DFT results

W2TiS5Te [Cm]; HSE06+D3; calculated VBM–CBM gap 0.75 eV
MgScNO [Pbcm], at a pressure of 3 GPa; LDA; calculated VBM–CBM gap 1.38 eV
RuAsSe [P21]; r2SCAN-L; calculated VBM–CBM gap 0.89 eV
AgAlSe2 [P-4m2], biaxially strained by +1.5% in the (001) plane; HSEsol; calculated VBM–CBM gap 1.63 eV; vs observed: unstrained AgAlSe2 (chalcopyrite, I-42d): band gap = 2.55 eV
Mo4Ru5Al [P4/mmm]; PBEsol; calculated VBM–CBM gap 0.00 eV
C6Br6 [P21/c], biaxially strained by -1.5% in the (100) plane; r2SCAN+D3(BJ); calculated VBM–CBM gap 2.59 eV
SnSi5N8 [I-4]; evGW0@r2SCAN; calculated VBM–CBM gap 5.21 eV
AgPtCu2 [P2/c], biaxially strained by +2% in the (001) plane; r2SCAN; calculated VBM–CBM gap 0.00 eV
Na4Al4As3P [P1], same cell size and shape as Na4In4As3P; r2SCAN; calculated VBM–CBM gap 0.38 eV
NaLiSn2Cl6 [R3]; DD-RSH-CAM; calculated VBM–CBM gap 4.87 eV
KB2SbO6 [R-3]; DD-PBE0; calculated VBM–CBM gap 7.24 eV
brownmillerite Sr2In2O5 [Ima2], biaxially strained by +1.6% in the (100) plane; HSE06; calculated VBM–CBM gap 2.32 eV
GaIn4AsP4 [R3m]; rMS-RPBEl; calculated VBM–CBM gap 0.69 eV
K3AsS4 [I-43m], same cell size and shape as Rb3AsS4; v2-sregTM; calculated VBM–CBM gap 2.36 eV
ZrNi2Si2 [I4/mmm], shear strain of +6.75% between the [100] and [001] directions; LDA; calculated VBM–CBM gap 0.00 eV
CaF2 [Fm-3m], under uniaxial strain of +1% in the [111] direction; HSE06; calculated VBM–CBM gap 9.33 eV; vs observed: unstrained CaF2 (Fm-3m): optical gap = 11.11 eV (single crystal, synchrotron normal-incidence reflectance)
In3Ga2P4As [I-4m2]; B1WC; calculated VBM–CBM gap 1.36 eV
MgAl2O4 spinel [Fd-3m], -1% biaxial strain in the (110) plane; HSE06; calculated VBM–CBM gap 7.28 eV
CaAg2SnSe4 [I-42m]; HSE06; calculated VBM–CBM gap 1.57 eV
HgSnBi2 [P4/mmm]; r2SCAN+SOC; calculated VBM–CBM gap 0.00 eV
Ti2Si2MoC5 [P3m1], ordered, space group P3m1, 12% unlike pairs; HSE12; calculated VBM–CBM gap 0.00 eV
C6Cl4O2 [P21/c], at 3 GPa; r2SCAN+D3(BJ); calculated VBM–CBM gap 1.19 eV
HfReSe3Te [Pm]; HSE06; calculated VBM–CBM gap 0.00 eV
C9H10P2 [P21]; rVV10; calculated VBM–CBM gap 2.82 eV
La8P2Te4SeS [C2/m]; HSE06; calculated VBM–CBM gap 0.00 eV
Ru7Al3 [C2/m]; TM; calculated VBM–CBM gap 0.00 eV
BiNS2F6 [Cmmm], +0.75% shear strain between [100] and [010]; evGW0@r2SCAN; calculated VBM–CBM gap 5.61 eV
HfVCSi [R3m]; PBEsol; calculated VBM–CBM gap 0.00 eV
C5H8O3S2 [P21/c], at a pressure of 2 GPa; HSE06+D3; calculated VBM–CBM gap 3.99 eV
Ta4Mo2C3 [P3m1]; PBEsol; calculated VBM–CBM gap 0.00 eV
AgCu4NiIn2 [Pm]; LDA; calculated VBM–CBM gap 0.00 eV
C10H6Cl2N2S2 [P-1], at a pressure of 2 GPa; r2SCAN+D3(BJ); calculated VBM–CBM gap 2.36 eV